Calculated properties

r2SCAN gives Pt2AgNiSi4 [Pm] (-1.5% equibiaxial strain in (001)) a lattice constant a of 5.429 Å, a lattice constant b of 3.497 Å, a lattice constant c of 6.135 Å, a density of 9.538 g/cm³, a mean distance to the nearest neighbour of 2.388 Å and a shortest distance from Ni to its first shell of neighbours of 2.372 Å.
r2SCAN predicts that Nb6Cr [C2/m] has a lattice constant a of 10.23 Å, a lattice constant b of 3.232 Å, a lattice constant c of 7.317 Å, a density of 8.480 g/cm³, a mean distance to the nearest neighbour of 2.726 Å and a β of the conventional cell of 99.30 °.
r2SCAN predicts that Ir3Ge4 [R-3m] has a lattice constant a of 3.856 Å, a lattice constant c of 27.22 Å, a density of 12.32 g/cm³ and a mean distance to the nearest neighbour of 2.482 Å.
HSE06 gives Pb5Hf3Ti2O15 [R3m] (at 5 GPa) a lattice constant a of 5.667 Å, a lattice constant c of 35.11 Å, a density of 9.727 g/cm³, a mean distance to the nearest neighbour of 2.056 Å, a shortest distance from Pb to its first shell of neighbours of 2.434 Å and a longest distance from Pb to its first shell of neighbours of 2.547 Å.
r2SCAN predicts that Cd2Zn3Ga3 [R32] has a lattice constant a of 7.234 Å, a lattice constant c of 9.460 Å, a density of 7.322 g/cm³, a mean distance to the nearest neighbour of 2.690 Å, a shortest distance from Ga to its first shell of neighbours of 2.620 Å and a longest distance from Ga to its first shell of neighbours of 3.347 Å.
r2SCAN+rVV10 predicts that ZrNbSe4 [P2/m] (under uniaxial strain of +3% in the [001] direction) has a lattice constant a of 6.174 Å, a lattice constant b of 3.606 Å, a lattice constant c of 6.499 Å, a density of 5.739 g/cm³, a mean distance to the nearest neighbour of 2.636 Å and a shortest distance from Zr to its first shell of neighbours of 2.681 Å.
HSE06 predicts that Ge6SSe4Te [Cm] (at p = 3 GPa) has a lattice constant a of 21.16 Å, a lattice constant b of 3.902 Å, a lattice constant c of 6.737 Å, a density of 5.727 g/cm³, a mean distance to the nearest neighbour of 2.599 Å and a shortest distance from S to its first shell of neighbours of 2.501 Å.
r2SCAN gives Cs2CaCd2S4 [C2/m] a lattice constant a of 16.05 Å, a lattice constant b of 4.237 Å, a lattice constant c of 8.143 Å, a density of 4.150 g/cm³, a mean distance to the nearest neighbour of 2.787 Å and a β of the conventional cell of 107.8 °.
As measured, unstrained CuGaO2 (R-3m) has a density of 6.034 g/cm³ (X-ray). As measured, unstrained CuGaO2 (delafossite, R-3m) has a = 2.98, c = 17.1 Å. HSE06 gives 3R-copper gallium oxide (under uniaxial strain of -0.75% in the [11-20] direction) a lattice constant a of 2.984 Å, a lattice constant c of 17.19 Å, a density of 6.242 g/cm³, a mean distance to the nearest neighbour of 1.891 Å, a shortest distance from Cu to its first shell of neighbours of 1.859 Å and a longest distance from Cu to its first shell of neighbours of 1.859 Å.
When C26H16 (P-1) is measured, a = 6.292, b = 7.673, c = 16.424 Å (single crystal, 123 K, single-crystal X-ray diffraction, on the paper's own axes). r2SCAN+D3(BJ) gives C26H16 [P-1] a lattice constant a of 6.305 Å, a lattice constant c of 16.18 Å, a density of 1.459 g/cm³, a mean distance to the nearest neighbour of 1.157 Å, a shortest distance from C to its first shell of neighbours of 1.083 Å and a longest distance from C to its first shell of neighbours of 1.456 Å.
Measurements on In2Te3 (cubic, F-43m) find a density of 5.75 g/cm³ (298 K). PBEsol gives In2Te3 [I41md] a lattice constant a of 8.044 Å, a lattice constant c of 12.56 Å, a density of 5.003 g/cm³ and a mean distance to the nearest neighbour of 2.763 Å.
r2SCAN+rVV10 gives Hf2TiSnTe6S2 [P2/m] a lattice constant a of 9.304 Å, a lattice constant b of 3.839 Å, a lattice constant c of 9.816 Å, a density of 6.410 g/cm³, a mean distance to the nearest neighbour of 2.683 Å and a β of the conventional cell of 90.04 °.
As measured, FeSi2 (beta, orthorhombic, Cmce) has a = 9.877, b = 7.814, c = 7.83 Å (Cmce setting, powder XRD, on the paper's own axes). As measured, unstrained FeSi2 (Cmce) has a density of 4.74 g/cm³. HSE06 gives iron disilicide [Cmce] (-1.5% equibiaxial strain in (100)) a lattice constant a of 9.854 Å, a lattice constant b of 7.536 Å, a lattice constant c of 7.612 Å, a density of 5.265 g/cm³, a mean distance to the nearest neighbour of 2.272 Å and a shortest distance from Si to its first shell of neighbours of 2.267 Å.
r2SCAN predicts that ZrAl3-type Pd3In (+1% equibiaxial strain in (001)) has a lattice constant a of 4.130 Å, a lattice constant c of 15.13 Å, a density of 11.17 g/cm³, a mean distance to the nearest neighbour of 2.796 Å, a shortest distance from Pd to its first shell of neighbours of 2.792 Å and a longest distance from Pd to its first shell of neighbours of 2.920 Å.
HSE06 predicts that MgMoF6 [P-31c] has a lattice constant a of 5.068 Å, a lattice constant c of 9.518 Å, a density of 3.674 g/cm³, a mean distance to the nearest neighbour of 1.959 Å, a shortest distance from F to its first shell of neighbours of 1.953 Å and a longest distance from F to its first shell of neighbours of 2.001 Å.
Experiment gives V4O9 (Pnma) a = 17.926, b = 3.631, c = 9.396 Å (diffraction, on the paper's own axes). Experiment gives unstrained V4O9 (orthorhombic, Pnma) a density of 3.77 g/cm³ (X-ray density). r2SCAN predicts that V4O9 [Pnma] (under uniaxial strain of +0.5% in the [010] direction) has a lattice constant a of 17.43 Å, a lattice constant b of 3.639 Å, a lattice constant c of 9.479 Å, a density of 3.842 g/cm³, a mean distance to the nearest neighbour of 1.737 Å and a shortest distance from O to its first shell of neighbours of 1.642 Å.
r2SCAN gives Ti3MoPd2 [P-3m1] (at 12 GPa) a lattice constant a of 4.367 Å, a lattice constant c of 10.63 Å, a density of 8.555 g/cm³, a mean distance to the nearest neighbour of 2.619 Å, a shortest distance from Pd to its first shell of neighbours of 2.615 Å and a longest distance from Pd to its first shell of neighbours of 2.702 Å.
r2SCAN gives TiRuNi3Al3 [Amm2] (-1.6% uniaxial strain along [100]) a lattice constant a of 4.086 Å, a lattice constant b of 8.415 Å, a lattice constant c of 5.806 Å, a density of 6.754 g/cm³, a mean distance to the nearest neighbour of 2.494 Å and a shortest distance from Ti to its first shell of neighbours of 2.508 Å.
r2SCAN predicts that potassium cyanamide [I4/mmm] has a lattice constant a of 5.173 Å, a lattice constant c of 9.089 Å, a density of 1.614 g/cm³ and a mean distance to the nearest neighbour of 1.858 Å.
r2SCAN gives Pt6AgAu [P4/mmm] (-3% biaxial strain in the (001) plane) a lattice constant a of 3.867 Å, a lattice constant c of 8.266 Å, a density of 19.82 g/cm³, a mean distance to the nearest neighbour of 2.734 Å, a shortest distance from Pt to its first shell of neighbours of 2.734 Å and a longest distance from Pt to its first shell of neighbours of 2.841 Å.
r2SCAN predicts that CaVCrB6 [Imm2] has a lattice constant a of 3.053 Å, a lattice constant b of 6.687 Å, a lattice constant c of 8.276 Å, a density of 4.086 g/cm³, a mean distance to the nearest neighbour of 1.959 Å and a shortest distance from V to its first shell of neighbours of 2.156 Å.
r2SCAN gives CdPb4S4Se [R3m] (+2.25% uniaxial strain along [11-20]) a lattice constant a of 4.182 Å, a lattice constant c of 50.84 Å, a density of 7.323 g/cm³, a mean distance to the nearest neighbour of 2.891 Å, a shortest distance from Pb to its first shell of neighbours of 2.933 Å and a longest distance from Pb to its first shell of neighbours of 3.085 Å.
As measured, YSe (rock-salt, Fm-3m) at ambient pressure has a = 5.71 Å. r2SCAN gives rock-salt YSe [Fm-3m] (at 1.5 GPa) a lattice constant a of 5.727 Å, a density of 5.937 g/cm³, a mean distance to the nearest neighbour of 2.863 Å, a shortest distance from Se to its first shell of neighbours of 2.863 Å, a longest distance from Se to its first shell of neighbours of 2.863 Å and a change in volume of -1.694 %.
r2SCAN predicts that TiMo7 [Cmmm] (-1% biaxial strain in the (100) plane) has a lattice constant a of 3.176 Å, a lattice constant b of 4.455 Å, a lattice constant c of 17.56 Å, a density of 9.619 g/cm³, a mean distance to the nearest neighbour of 2.704 Å and a shortest distance from Mo to its first shell of neighbours of 2.696 Å.
HSE06 predicts that Ba3MgFe2O9 [P-3m1] has a lattice constant a of 5.575 Å, a lattice constant c of 6.852 Å, a density of 6.231 g/cm³ and a mean distance to the nearest neighbour of 2.053 Å.
When Ta2AlC (MAX phase, P63/mmc) at ambient pressure is measured, a = 3.07, c = 13.8 Å. When Ta2AlC (P63/mmc) at ambient pressure is measured, the density is 11.82 g/cm³ (theoretical density from lattice parameters). r2SCAN predicts that Ta2AlC MAX phase [P63/mmc] (at p = 5 GPa) has a lattice constant a of 3.052 Å, a lattice constant c of 13.82 Å, a density of 11.94 g/cm³, a mean distance to the nearest neighbour of 2.328 Å, a shortest distance from C to its first shell of neighbours of 2.166 Å and a longest distance from C to its first shell of neighbours of 2.166 Å.
Experimentally, Ca3WO6 (P21/c) has a = 5.54, b = 5.79 Å (powder XRD, on the paper's own axes). HSE06 predicts that double perovskite tricalcium tungstate (+1% equibiaxial strain in (100)) has a lattice constant a of 5.527 Å, a lattice constant b of 5.877 Å, a lattice constant c of 9.831 Å, a density of 5.071 g/cm³, a mean distance to the nearest neighbour of 2.043 Å and a shortest distance from W to its first shell of neighbours of 1.912 Å.
PBEsol gives La2DyAg [I4/mmm] a lattice constant a of 5.217 Å, a lattice constant c of 17.11 Å, a density of 7.816 g/cm³ and a mean distance to the nearest neighbour of 3.240 Å.
PBEsol gives CaPdSi [P21/c] a lattice constant a of 5.818 Å, a lattice constant b of 5.668 Å, a lattice constant c of 7.706 Å, a density of 5.076 g/cm³, a mean distance to the nearest neighbour of 2.573 Å and a β of the conventional cell of 116.0 °.
PBEsol gives CoCuO4 [I41md] (at 8 GPa) a lattice constant a of 5.985 Å, a lattice constant c of 5.802 Å, a density of 5.958 g/cm³, a mean distance to the nearest neighbour of 1.817 Å, a shortest distance from Cu to its first shell of neighbours of 1.841 Å and a longest distance from Cu to its first shell of neighbours of 1.925 Å.
PBEsol predicts that Cd4ZnSeTe4 [I-4m2] has a lattice constant a of 4.473 Å, a lattice constant c of 31.66 Å, a density of 5.790 g/cm³ and a mean distance to the nearest neighbour of 2.714 Å.
PBEsol predicts that BaCrS2 [P4/nmm] has a lattice constant a of 4.534 Å, a lattice constant c of 8.935 Å, a density of 4.582 g/cm³ and a mean distance to the nearest neighbour of 2.540 Å.